Simulation summary

NiZrF6 [Fm-3m, no. 225] was studied in PET-OMat-S (machine-learned potential), where its bulk modulus B equals 84 GPa.
Sn3Si4Ge7 [R3m] (R3m order with 43% unlike pairs) was studied in AM05, where its energy relative to the R3m ordering with 29% unlike pairs equals -0.511 meV/atom.
CuAlTe2 (copper aluminum ditelluride) [R3m, no. 160] was studied in DFT-PBEsol, where its formation enthalpy equals -0.23 eV atom⁻¹.
Within DFT (LDA), InGa5P3Sb3 [Cm, no. 8] is found to have a formation enthalpy of -0.19 eV atom⁻¹.
ordered Mg0.5Zn0.5O [P3m1, no. 156] ((0001)-plane biaxial strain: -1%) was studied in DFT (LDA), where its cell volume per atom equals 11.5 A^3/atom.
Within GFN1-xTB (tight binding), hcp palladium [P63/mmc, no. 194] is found to have a C11 of 160.6 GPa, a C12 of 163.4 GPa, a C13 of 125.8 GPa, a C33 of 195.7 GPa and a C44 of 20.09 GPa.
Au3Ag3Sn2 [Pm, no. 6] (sheared by +1.5% between the [001] and [010] axes) was studied in DFT-PBEsol, where its strain energy per atom equals 0.020 meV/atom and its shear stress σ_s equals 0.015 GPa.
Within DFT-PBE, C15 MgZn2 is found to have a cell volume per atom of 16.7 A^3/atom. Measurements on MgZn2 (P63/mmc) find a volume of 16.23 Å³/atom (diffraction).
Within PET-MAD-S 1.6+D3(BJ) (machine-learned potential), w-boron nitride [P63mc, no. 186] (uniaxial strain ε = +2% along [0001]) is found to have a cell volume per atom of 6.0 A^3/atom. In experiments on unstrained BN (F-43m), the volume is 5.91 Å³/atom (diffraction).
Within PET-MAD-S 1.6 (machine-learned potential), AgCu2In [F-43m, no. 216] (at a pressure of 6 GPa) is found to have a cell volume per atom of 14.7 A^3/atom.
ordered In0.75Ga0.25Te [P3m1, no. 156] was studied in PBE+D3(BJ), where its formation enthalpy equals -0.26 eV atom⁻¹.
Within RPBE, NbMoCo6 [P4/mmm, no. 123] is found to have an electronic density of states near the Fermi level (within about 0.2 eV) of 0.833 states/eV per atom, a degree of spin polarisation around E_F of -1.62 % and a maximum local spin moment of 0.408 Bohr magnetons.